DFT results

* CaWMnP₂ (calcium tungsten manganese phosphide) (I-4m2): LDA total magnetic moment per atom 0.4 μB/atom
* rhombohedral CrSnS<sub>2</sub> (R-3m, no. 166), UUD spin structure: optPBE-vdW total magnetic moment per atom 0.2 μB/atom
* CoPt2Ni5 (I4/mmm), -0.75% uniaxial strain along [001]: r2SCAN total magnetic moment per atom 0.8 μB/atom
* trigonal Co<sub>2</sub>PtNi<sub>3</sub> (P3m1, no. 156), under biaxial strain of -3.6% in the (0001) plane, other dimensions fixed: PBEsol total magnetic moment per atom 0.9 μB/atom
* monoclinic MnPt<sub>2</sub>Co<sub>3</sub> (C2/m, no. 12): HISS total magnetic moment per atom 1.8 μB/atom
* Rb3ErV2O8 (P-3m1): r2SCAN+SOC (remark: not the ground state) total magnetic moment per atom 0.2 μB/atom
* monoclinic HfZrV<sub>2</sub>Se<sub>8</sub> (P2/m, no. 10), under 4 GPa: r2SCAN+D3(BJ) total magnetic moment per atom 0.2 μB/atom
* orthorhombic CoNi (Pmma, no. 51): HSE12 total magnetic moment per atom 1.3 μB/atom; vs expt.: CoNi (alloy, Fm-3m): saturation moment per atom = 1.235 μB (magnetic induction)
* cubic WRhCoCu (F-43m, no. 216), fixed NbRhCoCu cell: r2SCAN total magnetic moment per atom 0.3 μB/atom
* hexagonal URhAl (P-62m, no. 189), ε_[0001] = +2.25%, uniaxial: TM total magnetic moment per atom 0.7 μB/atom; vs expt.: unstrained URhAl (P-62m): saturation moment per atom = 0.35 μB (single crystal, 2 K, SQUID magnetometry)
* orthorhombic CrFCl<sub>2</sub> (Immm, no. 71), under biaxial strain of +2% in the (001) plane, other dimensions fixed: r2SCAN+rVV10 total magnetic moment per atom 0.8 μB/atom
* orthorhombic Na<sub>2</sub>CoSe<sub>2</sub> (Ibam, no. 72), UUD spin structure: N12 total magnetic moment per atom 0.2 μB/atom
* monoclinic Fe<sub>2</sub>Au<sub>6</sub>Cu (C2/m, no. 12): PBEsol total magnetic moment per atom 0.7 μB/atom
* tetragonal Fe<sub>2</sub>PtAl<sub>3</sub> (P4/mmm, no. 123), ε_[100] = +1%, uniaxial: HSEsol total magnetic moment per atom 0.0 μB/atom
* rhombohedral MgVN<sub>2</sub> (R-3m, no. 166), FM state: PBEsol total magnetic moment per atom 0.1 μB/atom
* tetragonal Na<sub>2</sub>Fe<sub>2</sub>OSe<sub>2</sub> (I4/mmm, no. 139), +−+− spin arrangement: r2SCAN total magnetic moment per atom 0.0 μB/atom
* Mo2CoGe (F-43m): WC total magnetic moment per atom 0.2 μB/atom
* rhombohedral Ta<sub>2</sub>Fe<sub>3</sub>Co (R-3m, no. 166), UUD spin structure: r2SCAN total magnetic moment per atom 0.3 μB/atom
* triclinic Lu<sub>4</sub>Sc<sub>2</sub>CoO<sub>12</sub> (P1, no. 1): HSE06 total magnetic moment per atom 0.2 μB/atom
* Fe4MnGa5 (P4/mmm): r2SCAN total magnetic moment per atom 1.1 μB/atom
* epsilon-tetramanganese nitride: PBEsol total magnetic moment per atom 0.3 μB/atom; vs expt.: saturation moment per atom = 0.22 μB
* Sc5HfMn4 (P4/mmm): PBEsol total magnetic moment per atom 0.8 μB/atom
* UCu2Ge2 (P4/nmm): HSE12s total magnetic moment per atom 0.4 μB/atom; vs expt.: UCu2Ge2 (I4/mmm): saturation moment per atom = 0.176 μB
* tetragonal CsTlMnCl<sub>4</sub>Br<sub>2</sub> (I-4m2, no. 119): PBEsol total magnetic moment per atom 0.3 μB/atom
* perovskite strontium ferrate(IV), (001) plane strained biaxially by +2%: WC total magnetic moment per atom 0.7 μB/atom; vs expt.: unstrained SrFeO3 (Pm-3m): saturation moment per atom = 0.7 μB (in a saturating field, 4 K, pulsed-field magnetization along [111])
* tetragonal MgMnCu<sub>2</sub>N (P4/mmm, no. 123): HSEsol total magnetic moment per atom 0.0 μB/atom
* monoclinic HfV<sub>2</sub>Te<sub>4</sub> (Cm, no. 8): HSE06 total magnetic moment per atom 0.0 μB/atom
* rhombohedral VSb<sub>3</sub>Se<sub>8</sub> (R-3m, no. 166): r2SCAN+D3(BJ) total magnetic moment per atom 0.2 μB/atom
* monoclinic MnVB<sub>6</sub> (Cm, no. 8): SOGGA total magnetic moment per atom 0.1 μB/atom
* orthorhombic Fe<sub>4</sub>Cu<sub>3</sub>Pt<sub>2</sub> (Imm2, no. 44): PBEsol total magnetic moment per atom 1.3 μB/atom
* wolframite-type nickel molybdate: M06-SX total magnetic moment per atom 0.3 μB/atom
* tetragonal EuNiSi<sub>3</sub> (I4mm, no. 107): PBEsol total magnetic moment per atom 1.3 μB/atom